DFT results

According to GGA-PBEsol, trigonal Sc2BiSb in P3m1 (ordered P3m1 structure with 12% unlike-atom pairs) has an E_form of -0.85 eV atom⁻¹. At the PET-OMat-S (machine-learned potential) level, In3Al2P2Sb3 in R3m shows an E_form of -0.16 eV atom⁻¹. At the SCAN level, hexagonal WNi7 in P-6m2 (remark: doubtful: it includes the strain energy of another functional's geometry) shows an E_form of 0.05 eV atom⁻¹. At the OFR2 level, CSi5 in P2/c (remark: doubtful: it includes the strain energy of another functional's geometry) shows an E_form of 0.14 eV atom⁻¹. According to SCAN, tetragonal LiGa3As2Se2 in P-4m2 (remark: doubtful: it includes the strain energy of another functional's geometry) has an E_form of -0.68 eV atom⁻¹. According to GGA-PBEsol, hexagonal Hf2VB6 in P6/mmm has an E_form of -0.91 eV atom⁻¹. At the rVV10 level, trigonal CS2 (carbon bisulfide) in P-3m1 shows an E_form of 1.34 eV atom⁻¹. According to r²SCAN+D4, orthorhombic As4N6O in Pnnm has an E_form of 0.42 eV atom⁻¹. According to AM05, monoclinic Hf2SnTe6 in C2/m (remark: doubtful: it includes the strain energy of another functional's geometry) has an E_form of -0.54 eV atom⁻¹. According to SevenNet-l3i5 (machine-learned potential), tetragonal PdTl6 in P4/mmm has an E_form of -0.03 eV atom⁻¹. According to optPBE-vdW, Ti4CrS4 in I4/m has an E_form of -1.31 eV atom⁻¹. According to r²SCAN, orthorhombic W2Mo3Ni in Pmmm has an E_form of 0.37 eV atom⁻¹. According to GGA-PBEsol, tetragonal Ti2Rh4Ni2B in I4/mmm has an E_form of -0.65 eV atom⁻¹. At the DFT-LDA level, orthorhombic BaPtO3 (barium platinate) in Cmcm (remark: doubtful: it includes the strain energy of another functional's geometry) shows an E_form of -1.89 eV atom⁻¹. According to DFT-LDA, trigonal Tl2CrF6 in P-3m1 has an E_form of -2.59 eV atom⁻¹. According to r²SCAN, orthorhombic NaAg3HfS4 in Imm2 has an E_form of -0.85 eV atom⁻¹. At the SCAN level, triclinic Pb3HgSe4 in P1 (remark: doubtful: it includes the strain energy of another functional's geometry) shows an E_form of -0.44 eV atom⁻¹. According to MS-PBEl, Ca2ScNbO6 in Fm-3m has an E_form of -3.00 eV atom⁻¹. In experiments on Ni3In (P63/mmc), the formation enthalpy is -46.93 kJ/mol (298.15 K, experimental value quoted from Schmid). According to RPA@PBEsol, tetragonal Ni3In in I4/mmm (remark: doubtful: it includes the strain energy of another functional's geometry) has an E_form of -0.09 eV atom⁻¹. According to r²SCAN, monoclinic MgPb2SnTe3S in Pm has an E_form of -0.60 eV atom⁻¹. According to r²SCAN, orthorhombic Ag2HgPbSe4 in Pmn21 has an E_form of -0.20 eV atom⁻¹. At the PET-OMat-S (machine-learned potential) level, trigonal Cd6S2SeTe3 in P3m1 shows an E_form of -0.51 eV atom⁻¹. According to GGA-PBEsol, tetragonal ScTi4Mg5 in P4/mmm has an E_form of 0.20 eV atom⁻¹. At the GGA-PBEsol level, orthorhombic HfTi2P4 in Immm shows an E_form of -1.01 eV atom⁻¹. According to r²SCAN, monoclinic FePTe in P21/c has an E_form of -0.23 eV atom⁻¹. At the MS2 level, tetragonal Y2Sc2Ge2N in I4/mmm (remark: doubtful: it includes the strain energy of another functional's geometry) shows an E_form of -1.27 eV atom⁻¹. According to HSE, Ni6HfGe4 in P-6m2 has an E_form of -0.45 eV atom⁻¹. According to DFT-LDA, monoclinic Ag3HfF7 in Cm (remark: doubtful: it includes the strain energy of another functional's geometry) has an E_form of -2.34 eV atom⁻¹. At the MS0 level, monoclinic Ta2NbW2V4 in C2/m (remark: doubtful: it includes the strain energy of another functional's geometry) shows an E_form of -0.02 eV atom⁻¹. At the GGA-PBEsol level, orthorhombic Pt4PdNi in Cmmm shows an E_form of 0.03 eV atom⁻¹. At the AM05 level, monoclinic Zr2Au4Ga3 in C2/m (remark: doubtful: it includes the strain energy of another functional's geometry) shows an E_form of -0.41 eV atom⁻¹. At the GGA-PBEsol level, SiGe3 in R3m shows an E_form of 0.01 eV atom⁻¹.